TiSiC2 in P63mc, applied [1-100]–[0001] shear of +1.12% by PBEsol -> theoretical band gap 0.97 eV
Ba2ZrTiSe6 in P-3m1 by PBEsol -> density of states within about 0.2 eV of the Fermi energy 0.309 states/eV per atom
tin carbide (SnC) in P63mc, ε_[1-100] = +3%, uniaxial by PBEsol -> cell volume per atom 16.1 Å^3/atom
YTiO3 in Pm-3m by vdW-DF2 (remark: doubtful: it includes the strain energy of another functional's geometry) -> E − E(R-3c) 205.3 meV atom⁻¹
TaOsInZn in P4mm, under an applied pressure of 8 GPa by PBEsol -> density of states within about 0.2 eV of the Fermi energy 0.640 states/eV per atom, average Fermi velocity 4.395 10⁵ m/s
MoSSe in P63mc, ε_biax = +2.4% in the (0001) plane, all other strains zero by GFN1-xTB (tight binding) (remark: doubtful: it relaxed to a cell whose proportions differ from the given one's by over 8%) -> wavenumber of the lowest-lying optical phonon at the Brillouin zone centre (negative if imaginary) 12.66 cm⁻¹
L12 TaCo3 in Pm-3m by PET-OMat-S (machine-learned potential) -> wavenumber of the lowest-lying optical phonon at the Brillouin zone centre (negative if imaginary) 164.3 cm⁻¹
Sc4InN5 in Immm by PBEsol -> speed of sound (shear waves, polycrystal) 5.183 km s⁻¹, elastic Debye temperature θ_D 757.7 K
Ti9Nb in P-6m2, under an applied pressure of 5 GPa by r²SCAN -> volume strain ε_V -3.733 %
diamond-cubic Ge in Fd-3m by PBE -> cell volume per atom 24.0 Å^3/atom [experimental value: volume = 22.63 Å³/atom (diffraction)]
GeS2O6 in P21/c by r²SCAN (remark: doubtful) -> theoretical band gap 3.97 eV
MoPdGe in P4/nmm by r²SCAN -> cell volume per atom 15.9 Å^3/atom